Task: estimate the MACE-MPA-0+D3(BJ) (machine-learned potential) result for YbBr₂ (ytterbium dibromide) (P3̄m1).
Answer: volume 31.7 Å³/atom
Experiment gives YbBr2 (Pnnm) a volume of 33.46 Å³/atom (diffraction).